Calculated properties

With HSE06, we obtain for MgZn2S3 (Cmc2_1, orthorhombic) a calculated VBM–CBM gap of 3.9 eV.

Calculations on Cu2ZnGeTeS3 (P1, triclinic) with r2SCAN+rVV10 yield a calculated VBM–CBM gap of 0.8 eV.

With QSGW, we obtain for In2SbAs (P-4m2) a calculated VBM–CBM gap of 0.3 eV. As measured, InAs0.50Sb0.50 (alloy, zinc blende, F-43m) has a band gap of 0.11 eV (film, 5 K, magneto-infrared transmission).

Calculations on stannite Cu2ZnSiTe4 (I-42m) with DD-r2SCANH with spin-orbit coupling yield a calculated VBM–CBM gap of 0.8 eV. When Cu2ZnSiTe4 (I-42m) is measured, the band gap is 1.47 eV (tetragonal).

Calculations on Ca6VO8 (Fm-3m, cubic) with HSE06 yield a calculated VBM–CBM gap of 3.0 eV.

Calculations on strontium stannate (SrSnO3) (Cmcm, orthorhombic) with r2SCAN yield a calculated VBM–CBM gap of 2.5 eV. In experiments on SrSnO3 (Pnma), the band gap is 4.16 eV.

With r2SCANh, we obtain for TlBi24Ga7O48 (Cm, monoclinic) a calculated VBM–CBM gap of 3.1 eV.

Calculations on Ti2Si (P-62m) with HSE06 yield a calculated VBM–CBM gap of 0.0 eV.

Calculations on Sc8V7WO32 (P1, triclinic) with r2SCAN yield a calculated VBM–CBM gap of 0.3 eV.

Calculations on ThHf4N6 (Cmcm, orthorhombic) with HSE06 yield a calculated VBM–CBM gap of 0.0 eV.

Calculations on LiSnSe2 (R-3m, rhombohedral) with HSE06 yield a calculated VBM–CBM gap of 0.0 eV.

With DD-r2SCANH with spin-orbit coupling, we obtain for In2(N2H6)F8·2H2O (P-1, triclinic) a calculated VBM–CBM gap of 10.5 eV.